Calculations on tetragonal Cd2SSe [P4/mmm] with r²SCAN+rVV10 (remark: doubtful: so small a gap may close between the k-points) yield a calculated band gap of 0.07 eV.

Calculations on high quartz (silica) with HSE06 yield a calculated band gap of 7.56 eV. As measured, SiO2 (amorphous) has a band gap of 8.9 eV (approximate).

With PBEsol, we obtain for SnTi2O6 [C2] (+0.5% biaxial strain in the (001) plane) a calculated band gap of 3.67 eV.

Calculations on rhombohedral NaYAsBr [R3m] (at 8 GPa) with PBEsol0 yield a calculated band gap of 2.78 eV.

With optB88-vdW, we obtain for tetragonal Pb2Sn2TeSSe2 [P4/mmm] (+0.75% biaxial strain in the (100) plane) a calculated band gap of 0.00 eV.

With HSE06, we obtain for trigonal ScAl2BN4 [P3m1] (on the lattice of GaAl2BN4) a calculated band gap of 3.50 eV.

With HSE06@PBE, we obtain for orthorhombic CsRbPdIBr5 [Imm2] a calculated band gap of 1.09 eV.

Calculations on rhombohedral HfZr2Nb2N5 (hafnium zirconium niobium nitride) [R3m] (at 16 GPa) with PW91 yield a calculated band gap of 0.00 eV.

Calculations on AuInI4 [C2/m] (at 4 GPa) with PBE+D3(BJ) yield a calculated band gap of 0.00 eV.

With HSE06@PBE, we obtain for monoclinic SnSi2O6 [C2] a calculated band gap of 5.08 eV.

With LAK, we obtain for In2GeSiO7 [Cm] a calculated band gap of 3.43 eV.

Calculations on orthorhombic CoNi3Ge2Si2 [Pmm2] (-2.4% uniaxial strain along [010]) with r2SCAN yield a calculated band gap of 0.00 eV.

With RPBE, we obtain for trigonal InGa2N3 (indium gallium nitride) [P3m1] a calculated band gap of 0.28 eV.

With HSE06@PBE, we obtain for orthorhombic WMo3Se8 (tungsten molybdenum selenide) [Pmm2] (+1.5% biaxial strain in the (010) plane, other dimensions held) a calculated band gap of 1.29 eV.

With PBE, we obtain for ScBN2 [Amm2] a calculated band gap of 0.00 eV.

With B3LYP+D3(BJ)-ATM, we obtain for CeO2 [I41/amd] a calculated band gap of 3.80 eV. Experimentally, CeO2 (fluorite, Fm-3m) has a band gap of 3.2 eV (single crystal, UV-visible absorption).